Computed values

When Ca3Al2O6 (Pm-3m) is measured, the volume is 13.43 Å³/atom (diffraction).
Q: What does r²SCAN give for Ca3Al2O6 (space group P21)?
A: The mean atomic volume is 13.7 Å³/atom.

Task: estimate the r2SCAN, against HSE06's band edges result for Zr on Na's site in NaB3 (space group P4/mbm).
Answer: position of the defect's donor level below E_CBM 0.22 eV and distance of the deepest charge transition level from the closer band edge 0.51 eV

Task: estimate the r²SCAN result for the (011) surface of Ti7SnO16 (space group P1).
Answer: E_surf 1.16 J m⁻²

Task: estimate the G0W0@r2SCAN (with r2SCAN's spin-orbit coupling added) result for Sb3AsTe6 (space group P21/m).
Answer: theoretical Eg^dir (G0W0+SOC) 0.35 eV and theoretical minimum direct gap minus fundamental gap from G0W0 with spin-orbit coupling 0.07 eV

Task: estimate the HSE result for Tm2SnTe (space group I41/amd) (remark: 4f moments left out).
Answer: magnetization M 0.00 μB/atom

Task: estimate the r²SCAN result for the (10-10) surface of LaRu3B2 (space group P6/mmm) (remark: on (10−10), with the saddle 0.50 eV below the gas).
Answer: dissociative adsorption barrier of gas-phase H2O (r2SCAN) 0.00 eV

Q: What does r²SCAN give for BaPtGe3 (space group I4mm)?
A: The modulus of elasticity in shear is 46 GPa and the elastic modulus is 116 GPa.

Task: estimate the r2SCAN+rVV10 result for HfTeSe (space group P21/m).
Answer: modulus of elasticity in shear 21 GPa and elastic modulus 50 GPa

Q: What does r²SCAN give for Tb4Pt3Zn (space group Pm) (remark: 4f levels left out)?
A: The theoretical band gap is 0.00 eV.

Task: estimate the r2SCAN+rVV10 result for Ba2Sr2Au3 (space group I213).
Answer: Wulff shape elongation 1, equilibrium morphology flatness 1, area-weighted mean surface energy from the Wulff construction 0.615 J m⁻², ΔEf (5 nm particle) -0.507 eV per atom and Wadell sphericity of the Wulff polyhedron 0.98

Q: What does r2SCAN+rVV10 give for the (01-13) surface of InGe2SbTe5 (space group P3m1)?
A: The E_surf is 0.37 J m⁻².

Task: estimate the r²SCAN result for the (211) surface of Co2TaGa (space group Fm-3m).
Answer: E_surf 2.89 J m⁻²